Simulation summary

Formula & Space group & System & Method & Result & measured \\
\hline
rhombohedral Bi25FeO39 & No. 146 & - & r²SCAN+U & sizes of spin moments (with spin-orbit coupling, Fe) 3.76 μB; net spin moment (with spin-orbit coupling) 4.99 μB per formula unit & - \\
triclinic C20H15N3O2 & No. 2 & - & r²SCAN+rVV10 & mean Bader basin volume (C) 10.1 Å³; mean Bader basin volume (H) 6.2 Å³; mean Bader basin volume (O) 15.2 Å³; mean Bader basin volume (N) 14.9 Å³ & - \\
orthorhombic C6H5AgN2O2S & No. 19 & - & r²SCAN+rVV10 shifted to the HSE06 gap & onset of direct absorption at 1 per μm 3.41 eV; calculated onset above band gap 0.01 eV; onset of direct absorption at 10 per μm 3.99 eV; direct absorption at 589 nm 0.00 per μm; efficiency of an ideal solar cell 0.5 μm thick by direct absorption 1.6 % & - \\
tetragonal TbRu2Ge2 & No. 139 & - & r²SCAN & elastic constant (C11) 238 GPa; elastic constant (C12) 115 GPa; elastic constant (C13) 101 GPa; elastic constant (C33) 222 GPa; elastic constant (C44) 59.5 GPa; elastic constant (C66) 94.1 GPa & - \\
orthorhombic LiMnH3 & No. 59 & - & r²SCAN & mean interband ε2 from 800 to 2500 nm 11 & - \\
Hf5ZnSb3 & P63/mcm & - & r²SCAN & plasma frequency 2.75 eV; rms Fermi velocity 3.76 ×10⁵ m/s; resistivity times mean free path 26.5 ×10⁻¹⁶ Ω m²; lowest plasma frequency 2.63 eV; highest plasma frequency 2.96 eV; resistivity times mean free path along best axis 24.4 ×10⁻¹⁶ Ω m² & - \\
BaPdPtSb2 & I4/mmm & - & r²SCAN+rVV10 & resistivity times mean free path along worst axis 51.2 ×10⁻¹⁶ Ω m² & - \\
monoclinic BaCr2Nb2O11 & No. 5 & - & r²SCAN+U & elastic constant (C44) 35.6 GPa; elastic constant (C55) 34.5 GPa; elastic constant (C66) 34.2 GPa; elastic constant (C15) 1.8 GPa; elastic constant (C25) 7.6 GPa; elastic constant (C35) 1.8 GPa & - \\
tetragonal La2RhPd3Al4 & No. 115 & - & r²SCAN & resistivity times mean free path along worst axis 34.0 ×10⁻¹⁶ Ω m² & - \\
tetragonal Pd3Pt12Zn & No. 123 & - & r²SCAN & energy of formation -0.12 eV per atom & - \\
Fe2RhIr & P4/mmm & - & r²SCAN & colour CIELAB (L*) 86; colour CIELAB (a*) -3; colour CIELAB (b*) 2; colour CIELAB (C*) 3 & - \\
rhombohedral TlBi(SO4)2 & No. 148 & - & r²SCAN & volume 15.5 Å³ per atom & TlBi(SO4)2 (P-1): volume = 14.17 Å³/atom (diffraction) \\
C12H9N5PtS2 & P-1 & - & r²SCAN+rVV10 & energy above hull 247 meV/atom; cohesive energy 5.13 eV/atom; density 2.41 g/cm³; formation energy with spin-orbit coupling 0.042 eV/atom & - \\
Hf5B6 & Cmmm & - & r²SCAN & interband ε2 (3 eV) 11; interband ε2 (5 eV) 9.4 & - \\
tetragonal Ag2ZnGaS4 & No. 82 & - & r²SCAN & states at the Fermi level 0.70 per eV per atom & - \\
tetragonal CoRhIr2 & No. 139 & - & r²SCAN & net moment 0.67 μB per atom & - \\
trigonal ScTiSbO6 & No. 163 & Sb-121 Moessbauer spectrometry & r²SCAN & isomer shift against InSb (Sb) 8.28 mm/s; quadrupole coupling (Sb) -1.49 mm/s; field gradient Vzz (Sb) 3.39 ×10²¹ V/m²; field gradient's asymmetry (Sb) 0.00 & - \\
orthorhombic SrPt2Al4 & No. 62 & - & r²SCAN & volume 18.2 Å³ per atom & - \\
orthorhombic CaNi2Sn & No. 51 & - & r²SCAN & calculated band gap with spin-orbit coupling 0.00 eV & - \\
cubic Ba2BiTaO6 & No. 225 & - & r²SCAN & elastic constant (C11) 277 GPa; elastic constant (C12) 72.5 GPa; elastic constant (C44) 43.7 GPa & - \\
monoclinic KNaZnO2 & No. 15 & - & HSE & calculated least direct gap 3.45 eV; calculated band gap with spin-orbit coupling 3.45 eV & - \\
orthorhombic Hf2VFeAl2 & No. 38 & - & r²SCAN & mean Bader charge (Hf) 1.07 e; mean Bader charge (V) -0.11 e; mean Bader charge (Fe) -1.59 e; mean Bader charge (Al) -0.21 e & - \\
triclinic C11H19NO4 & No. 1 & - & r²SCAN with spin–orbit coupling & valence spin splitting 0.00 meV; conduction spin splitting 0.00 meV & - \\
Yb3Ir3Ga8 & Immm & - & r²SCAN & states at the Fermi level 0.89 per eV per atom & - \\
orthorhombic KTlTe & No. 62 & - & r²SCAN+rVV10 & field gradient Vzz (Te) 8.58 ×10²¹ V/m²; field gradient's asymmetry (Te) 0.95 & - \\
Ti5NbFe6 & Immm & - & r²SCAN & mean Bader charge (Ti) 1.22 e; mean Bader charge (Nb) 0.70 e; mean Bader charge (Fe) -1.13 e & - \\
NbAl12 & Im-3 & - & r²SCAN & field gradient Vzz (Nb) 0.00 ×10²¹ V/m²; field gradient Vzz (Al) -2.15 ×10²¹ V/m²; field gradient's asymmetry (Al) 0.42; quadrupole coupling size (Al) 7.61 MHz; highest NQR line (Al) 2.21 MHz & - \\
orthorhombic Sc6InAl5 & No. 71 & - & r²SCAN & reflectance (450 nm) 54 %; reflectance (550 nm) 59 %; reflectance (633 nm) 61 %; reflectance (650 nm) 61 % & - \\
rhombohedral Hf2Mo3Cr & No. 166 & - & r²SCAN & nearest neighbours (Mo–Mo) 2.62 Å; nearest neighbours (Mo–Cr) 2.65 Å; nearest neighbours (Hf–Cr) 3.07 Å & - \\
VMo2Si6 & C222 & - & r²SCAN & resistivity times mean free path along worst axis 63.4 ×10⁻¹⁶ Ω m² & - \\
hexagonal cadmium(II) oxide & No. 194 & - & r²SCAN & mean electron mass 0.12 electron masses & CdO (Fm-3m): electron mass = 0.3 m_e \\
orthorhombic NbW6Mo & No. 65 & - & r²SCAN & energy of formation -0.03 eV per atom & - \\